Simulation summary

Cu₂ZnTiS₄ (I4̄, tetragonal), temperature: 300, doping: 20 by r2SCAN's bands with HSE06's correction to the gap (with spin-orbit coupling) => calculated band gap with SOC (negative for band overlap) 1.76 eV
LaCoSi<sub>2</sub> (Cmcm, orthorhombic) by r²SCAN => V/N 17.9 Å³/atom
Y<sub>2</sub>CuBr (R-3m, rhombohedral) by r²SCAN => incompressibility 44 GPa
SrLaAlO4 (I4mm) by r²SCAN => mean sound velocity (Debye average) 4.32 km s⁻¹, max. P-wave velocity V<sub>P</sub> over all directions 7.11 km s⁻¹, min. single-crystal sound speed (all directions) 3.49 km s⁻¹, acoustic impedance Z (polycrystal) 40.9 MRayl, minimum lattice thermal conductivity at 300 K (Cahill model) 1.22 W/m-K
(PH<sub>4</sub>)(PF<sub>3</sub>)<sub>2</sub>(PO<sub>2</sub>F<sub>2</sub>) (C2, monoclinic) by r2SCAN+rVV10 => calculated bandgap energy 5.54 eV
LuBiO<sub>2</sub>Te (Cmcm, orthorhombic) by r2SCAN+D4 => mass density 9.48 g/cm³, formation energy with respect to competing phases 204 meV per atom
KAg<sub>3</sub>ZrTe<sub>4</sub> (P-43m, cubic) by r2SCAN+rVV10 => E<sub>form</sub> -0.56 eV per atom
CaBr2 (C2/c) by r2SCAN+rVV10 => mass density 3.32 g/cm³, formation energy with respect to competing phases 20 meV per atom, atomisation energy per atom 4.00 eV per atom [observed: CaBr2 (Pnnm): density = 3.353 g/cm³ (given as specific gravity), cohesive energy = 257.3 kcal/mol (experimental atomization energy per formula unit)]
ankerite (CaFe(CO<sub>3</sub>)<sub>2</sub>) by PBEsol+U+V (U and V by linear response) => PBEsol+U+V max. site moment 3.46 μ_B
CuPS (Pnma) by HSE06 => V/N 17.6 Å³/atom
aluminium orthoborate (I-4m2, tetragonal) by PBE => V/N 7.5 Å³/atom [observed: AlBO3 (R-3c): volume = 7.91 Å³/atom (diffraction)]
MgTiN2 (I41/amd), no spin by r²SCAN => incompressibility 231 GPa